Simulation summary

DFT (PBEsol) run on rhombohedral ZnMg5S5Se in R3, rhombohedral finished: volume = 22 Å3/atom
PBE0 run on SnSi4Ge4C in P1 finished: volume = 20 Å3/atom
PET-OMat-S (machine-learned potential) run on orthorhombic BiSc4Te3 in Pmmm, orthorhombic finished: volume = 26 Å3/atom
PET-OMat-S (machine-learned potential) run on orthorhombic Au3Ag5Rh in Imm2, orthorhombic finished: volume = 17 Å3/atom
r2SCAN meta-GGA run on monoclinic GaIn4BAs6 in Pm, monoclinic finished: volume = 25 Å3/atom
rVV10 run on NbSeSI2 in P-1 finished: volume = 30 Å3/atom
SCAN run on cubic Ta in Im-3m, cubic finished: volume = 18 Å3/atom [expt.: volume = 18.06 Å³/atom (diffraction)]
r2SCAN meta-GGA run on triclinic Ag2BeSiTe3Se in P1, triclinic finished: volume = 27 Å3/atom